Q: What does QSGW with the vertex give for KBiSe2 (R-3m) (on the r2SCAN+rVV10 structure)?
A: The computed lowest direct bandgap is 2.34 eV.
As measured, KBiSe2 (alloy, Fm-3m) has a band gap of 0.84 eV (diffuse reflectance).

Q: What does B3LYP give for wurtzite zinc monosulfide (at the r2SCAN geometry)?
A: The computed lowest direct bandgap is 3.71 eV.
Experimentally, it has a band gap of 3.91 eV (2H, 2 K, gap at Gamma).

Q: What does r²SCAN0 give for Al2Mg3Si3O12 (Ia-3d) (at the r2SCAN geometry)?
A: The computed lowest direct bandgap is 8.39 eV.
Experimentally, it has a band gap of 8.7 eV (pyrope, 300 K, normal-incidence specular reflectance).

Task: estimate the LAK result for tetragonal barium dicarbide (I4/mmm).
Answer: computed lowest direct bandgap 2.70 eV

Task: estimate the PBE0 result for Li2In2SiS6 (Cc).
Answer: computed lowest direct bandgap 4.00 eV
In experiments on it, the band gap is 3.61 eV.

Task: estimate the r²SCANh result for Sn3HgCs2Se8 (P2_12_12_1) (structure relaxed with r2SCAN+rVV10).
Answer: computed lowest direct bandgap 1.94 eV
Measurements on Sn3HgCs2Se8 (P212121) find a band gap of 1.96 eV (orthorhombic).

Q: What does an optimally tuned hybrid with spin-orbit coupling give for Sr2CaWO6 (P21/c) (on the r2SCAN structure)?
A: The computed lowest direct bandgap is 5.38 eV.
Experiment gives it an optical gap of 3.6 eV (at room temperature, from the onset of optical absorption).

Q: What does HSE06 with spin-orbit coupling give for orthorhombic stannous selenide (Pnma) (structure relaxed with r2SCAN+rVV10)?
A: The computed lowest direct bandgap is 1.28 eV.
In the lab, it shows a smallest direct gap of 1.05 eV (orthorhombic layered Pmcn, 300 K, polarised white-light reflection/transmission).

Q: What does PBE+D3 give for V2NaO5 (Pmmn)?
A: The computed lowest direct bandgap is 0.81 eV.
When V2NaO5 (Pmmn) is measured, the optical gap is 0.9 eV (single crystal, 300 K, ellipsometry).

Q: What does BEEF-vdW give for TlCl (thallium monochloride) (Pm-3m)?
A: The computed lowest direct bandgap is 2.49 eV.
Measurements on TlCl (Pm-3m) find a smallest direct gap of 3.41 eV (CsCl structure, 4.2 K, X6+ to X6-).

Q: What does G0W0 from r²SCAN give for α-Cs3Sb2Cl9 (P321) (on the r2SCAN+rVV10 structure)?
A: The computed lowest direct bandgap is 4.00 eV.
In experiments on Cs3Sb2Cl9 (orthorhombic beta phase, Pnma), the optical gap is 2.98 eV (UV-vis diffuse reflectance).

Task: estimate the r²SCAN0 result for rhombohedral titanous fluoride.
Answer: computed lowest direct bandgap 4.00 eV

Q: What does CAM-B3LYP give for Nb3CuO8 (P2_1/c) (at the r2SCAN geometry)?
A: The computed lowest direct bandgap is 4.72 eV.
When it is measured, the smallest direct gap is 1.45 eV (powder, optical absorption edge).

Task: estimate the r²SCANh result for double perovskite NbAlCa2O6.
Answer: computed lowest direct bandgap 4.98 eV

Task: estimate the r²SCAN+rVV10 result for orthorhombic potassium tetrathioantimonate.
Answer: computed lowest direct bandgap 2.67 eV

Q: What does HLE17 give for Ag2Nb(S2)(P2S6) (Pnma) (on the r2SCAN structure)?
A: The computed lowest direct bandgap is 2.02 eV.